DFT results

We ran LDA on a 2D slab of vanadium(IV) selenide (P-3m1) (1-layer) (remark: not the ground state) and found that its E_vac − EF is 5.28 eV. Experimentally, VSe2 (P-3m1) has a work function of 5 eV (film, 1 layer, 300 K, synchrotron photoemission). When the (001) surface of Ag (Fm-3m) (10.1 Å film) is calculated with rev-vdW-DF2, the E_vac − EF is 4.49 eV. As measured, it has a work function of 4.64 eV (fcc, single crystal, (001) face). We ran PBEsol on a (100) slab of calcium zinc bismuth fluoride (CaZnBiF) (P4/nmm) (film thickness 6.3 Å) (remark: doubtful) and found that its E_vac − EF is 2.87 eV. When the (110) surface of RuO2 (I41/amd) (4.0 Å film) is calculated with PW91, the E_vac − EF is 4.65 eV. Experimentally, RuO2 (P42/mnm) has a work function of 5 eV. When a (001) slab of B1 indium(III) nitride (film thickness 7.0 Å) is calculated with PBEsol (remark: doubtful), the E_vac − EF is 4.32 eV. We ran r2SCAN on a (010) slab of TaW6 intermetallic (Fmmm) (film thickness 9.0 Å) and found that its E_vac − EF is 4.86 eV. We ran LDA on a (11-20) slab of delafossite CoO2Pd (film thickness 4.2 Å) and found that its E_vac − EF is 5.10 eV. When CoO2Pd (R-3m) is measured, the work function is 7.8 eV (single crystal, (0001) face, scanning tunnelling microscopy). We ran PBEsol on a slab model of the (100) surface of ordered PtGe0.5Si0.5 (~7 Å thick ({110} of the parent tetragonal lattice), outermost Ge replaced by Zr) and found that its E_vac − EF is 3.16 eV. We ran HSE06 on a 2D slab of Ge3S2Se3Te (remark: doubtful: this k-mesh is coarse for a metal) and found that its E_vac − EF is 5.57 eV. We ran PBE on a (100) slab of D022 niobium trialuminide (film thickness 5.7 Å) and found that its E_vac − EF is 4.11 eV. We ran r2SCAN on a (010) slab of platinum palladium silicide (PtPd5Si3) (Amm2) (film thickness 5.6 Å) and found that its E_vac − EF is 4.70 eV. When a slab model of the (0001) surface of thallium metal (ca. 14 Å thick, outermost thallium exchanged for aluminum) is calculated with LDA, the E_vac − EF is 4.13 eV. When a (001) film of Na2CuInP2 (about 7 Å thick, with K for the outermost Na) is calculated with PBE, the E_vac − EF is 1.56 eV. We ran PBEsol on a (10-10) slab of NiAs-type vanadium monophosphide (P6_3/mmc) (film thickness 13.6 Å) and found that its E_vac − EF is 4.84 eV. When a (010) slab of nickel gallium arsenide (Ni2GaAs) (Pmc2_1) (film thickness 5.7 Å) is calculated with PBEsol, the E_vac − EF is 4.73 eV. We ran LDA on a (010) slab of TiAl2 intermetallic (Cmmm) (film thickness 18.1 Å) and found that its E_vac − EF is 4.21 eV. When a (001) slab of titanium niobium nitride (Ti2NbN3) (Immm) (film thickness 13.7 Å) is calculated with PBE, the E_vac − EF is 3.40 eV. We ran PBEsol on a (110) slab of ordered W0.5Mo0.5 (Cmme) (film thickness 9.0 Å) and found that its E_vac − EF is 4.19 eV. When a (10-10) slab of delta′-niobium mononitride (P6_3/mmc) (film thickness 5.1 Å) is calculated with PBE, the E_vac − EF is 2.98 eV. As measured, NbN (phase not stated) has a work function of 3.92 eV. When a (001) slab of TiAu2 intermetallic (I4/mmm) (film thickness 12.7 Å) is calculated with PBEsol, the E_vac − EF is 5.24 eV. We ran PBE on a (10-10) slab of titanium niobium aluminum carbide (TiNbAlC) (P-3m1) (film thickness 10.6 Å) and found that its E_vac − EF is 3.76 eV. When a (101) slab of Zr2Ni intermetallic (I4/mcm) (film thickness 8.0 Å) is calculated with r2SCAN, the E_vac − EF is 3.49 eV. We ran PBEsol on a (110) slab of bcc potassium metal (film thickness 7.4 Å) (remark: doubtful: the k-mesh, or the interpolation on it, may be too coarse) and found that its E_vac − EF is 2.45 eV. Measurements on it find a work function of 2.39 eV (single crystal, (110) face). We ran PBE on a (010) slab of tungsten iridium oxide (WIrO4) (Cmmm) (film thickness 13.3 Å) and found that its E_vac − EF is 4.48 eV. When a (001) slab of Mg6SiSn2 (Immm) (film thickness 7.0 Å) is calculated with LDA (remark: doubtful), the E_vac − EF is 4.36 eV. We ran optB86b-vdW on a (0001) slab of α-iron sesquioxide (R-3c) (film thickness 8.8 Å) (remark: doubtful) and found that its E_vac − EF is 4.15 eV. Measurements on the (0001) surface of Fe2O3 (R-3c) find a work function of 5.4 eV (α, single crystal, (0001) face, polished and annealed). We ran PBE on a (001) slab of tantalum tungsten silicide (Ta2WSi6) (C222) (film thickness 13.0 Å) and found that its E_vac − EF is 3.88 eV. When a (11-20) film of VB2 (about 8 Å thick) is calculated with LDA, the E_vac − EF is 5.49 eV. We ran WC on a (11-20) slab of alpha-nickel monosulfide (film thickness 8.5 Å) and found that its E_vac − EF is 5.09 eV. We ran PBE on a (010) slab of CdIn intermetallic (Cmmm) (film thickness 11.8 Å) and found that its E_vac − EF is 3.99 eV. We ran PBEsol on the (110) surface of δ-TiH2 (Fm-3m) (10.9 Å film) and found that its E_vac − EF is 3.24 eV. We ran PBEsol on the (100) surface of Mn2AlB2 MAB phase (Cmmm) (8.6 Å film) and found that its E_vac − EF is 4.62 eV.